AgCsC4Cl2 [P21/m, monoclinic]
functional: r²SCAN+rVV10
modulus of rigidity: 32 GPa
tensile modulus: 82 GPa

tricesium phosphate (Cs3PO4) [P21/m, monoclinic]
functional: G₀W₀@r²SCAN
computed minimum direct gap minus fundamental gap from G0W0, excluding exciton binding: 0.00 eV

rubidium tetrafluoroborate (RbBF4) [F-43m, cubic]
functional: hybrid DFT (HSE06)
computed band gap: 9.34 eV

CuFeO5As [C2/c, monoclinic]
functional: r²SCAN+rVV10
maximum local magnetic moment: 3.89 Bohr magnetons
net magnetization: 0.00 T
energy change from FM to the most stable non-FM ordering: -76.2 meV per magnetic atom

TiGeSiO6 [Ima2, orthorhombic]
functional: hybrid DFT (HSE06)
magnetic moment per atom: 0.00 μ_B/atom

P2O2Cl2F2 [P21/m]
functional: r²SCAN+D4
ΔHf: -1.86 eV/atom

half-Heusler NiVSb, transition: Curie
functional: r²SCAN linear response
Curie-Weiss temperature from linear response: 875 K
spin-wave bandwidth (linear response): 306 meV
spin stiffness D from linear-response theory: 703 meV Å²

FeMnCu2S4 [I-42m, tetragonal]
functional: DFT (r2SCAN)
ΔHf: -0.60 eV/atom

LaSr2N2Cl [P-3m1, trigonal]
functional: hybrid DFT (HSE06)
ΔHf: -1.43 eV/atom

MoGeSi [P4/nmm]
functional: DFT (r2SCAN)
ΔHf: -0.27 eV/atom

TiAgRbF6 [P312, trigonal]
functional: hybrid DFT (HSE06)
computed direct gap Eg^dir: 4.66 eV

Mg2CdAs2 [P3m1]
functional: hybrid DFT (HSE06)
ΔHf: -0.52 eV/atom

ZnCdCa [P-6m2, hexagonal]
functional: DFT (r2SCAN)
mass density: 5.09 g/cc
D(EF): 0.565 per eV per atom

MnNi2F6 [P42/mnm, tetragonal]
functional: a study of an altermagnet's splitting in HSE06 (with PBE+U's k-mesh correction)
mean AM spin splitting at the HSE06 level: 0.052 eV

NiTlCl3 [P63/mmc, hexagonal]
functional: r²SCAN+U+rVV10
mass density: 5.28 g/cc
energy relative to the most stable decomposition products: -13 meV atom⁻¹

O3N2H6S [R3]
functional: r²SCAN+D4
mass density: 1.58 g/cc
energy relative to the most stable decomposition products: 131 meV atom⁻¹
experiment: O3N2H6S (Pbca): density 1.769 g/cm³ (specific gravity 60/60 F)

ScCoN2 [R-3m, rhombohedral]
functional: hybrid DFT (HSE06)
computed direct gap Eg^dir: 1.70 eV

Ti2NiZnC2 [P4mm]
functional: DFT (r2SCAN)
mass density: 6.06 g/cc
energy relative to the most stable decomposition products: 148 meV atom⁻¹
cohesive energy per atom: 5.71 eV/atom
D(EF): 0.38 per eV per atom

BiNi3Mg2 [P63/mmc, hexagonal]
functional: DFT (r2SCAN)
mass density: 7.67 g/cc
energy relative to the most stable decomposition products: 116 meV atom⁻¹
cohesive energy per atom: 3.35 eV/atom
D(EF): 0.35 per eV per atom

RuMg2LaO6 [C2/m, monoclinic]
functional: r²SCAN+rVV10
magnetic moment per atom: 0.00 μ_B/atom

copper silver selenide (AgCuSe) [P4/nmm, tetragonal]
functional: DFT (r2SCAN)
ΔHf: -0.10 eV/atom

Sn2Au4K [I-4c2, tetragonal]
functional: DFT (r2SCAN)
volume per atom: 23.6 A^3/atom
experiment: volume 22.86 Å³/atom (diffraction)

Na2LuSbTe4 [P2/m]
functional: r²SCAN+D3
computed band gap: 1.22 eV

PtPdI4 [C2/c, monoclinic]
functional: r²SCAN+rVV10
computed band gap: 0.94 eV

Al2Cr2V3C3 [R-3m, rhombohedral]
functional: DFT (r2SCAN)
ΔHf: -0.41 eV/atom

NbO2F [P6/mmm]
functional: DFT (r2SCAN)
volume per atom: 16.6 A^3/atom

PaAl3 [Pm-3m]
functional: DFT (r2SCAN)
mass density: 6.57 g/cc
energy relative to the most stable decomposition products: 30 meV atom⁻¹
cohesive energy per atom: 4.54 eV/atom
D(EF): 1.18 per eV per atom

SnVTi [P-3m1, trigonal], double counting: fixed, kelvin: 600
functional: PBEsol+DMFT at 600 K with a fixed double counting
DMFT magnetic-ion character of the band-edge states (lesser of the two edge values, 0 if there is no gap or a broad band defines it): 0.0 %

3R-Ga2Fe2S5
functional: DFT (r2SCAN)
volume per atom: 19.5 A^3/atom

HfIr [Cmcm]
functional: DFT (r2SCAN)
volume per atom: 17.8 A^3/atom

NbAcO4 [I41/a, tetragonal]
functional: r²SCAN+rVV10
volume per atom: 15.1 A^3/atom

Zr2RbF9 [P-3m1, trigonal]
functional: DFT (PBE)
volume per atom: 23.2 A^3/atom